{"formula": "β-Li₃N", "measured": "Li3N (hexagonal alpha-Li3N, P6/mmm): band gap 2.18 eV (single crystal, optical measurement)", "xc": "PBEsol+D3(BJ)", "computed VBM–CBM gap [eV]": 1.17}
{"formula": "Ti8Fe2ZnCd", "sg": "I4/mmm", "case": "+0.75% uniaxial strain along [001]", "xc": "HISS", "computed VBM–CBM gap [eV]": 0.00}
{"formula": "Zn5Cu4", "sg": "I4/mmm", "case": "at 8 GPa", "xc": "HSEsol", "computed VBM–CBM gap [eV]": 0.00}
{"formula": "HfZr3Se6Te2", "sg": "P3m1", "xc": "HSEsol", "computed VBM–CBM gap [eV]": 0.00}
{"formula": "paraelectric BaAl₂O₄", "case": "ε_[0001] = -1.5%, uniaxial", "measured": "unstrained BaAl2O4 (P63): band gap 5.8 eV (approximate)", "xc": "HSE06", "computed VBM–CBM gap [eV]": 5.55}
{"formula": "α-SnS", "sg": "Pnma", "case": "+3% biaxial strain in the (001) plane, other dimensions held", "measured": "unstrained SnS (Pnma): band gap 1.1 eV", "xc": "PBEsol", "computed VBM–CBM gap [eV]": 0.87}
{"formula": "CsTlTe", "sg": "P3m1", "xc": "HSE06", "computed VBM–CBM gap [eV]": 2.16}
{"formula": "HfZr₅N₆", "sg": "P4/mmm", "xc": "HSE03+SOC", "computed VBM–CBM gap [eV]": 0.00}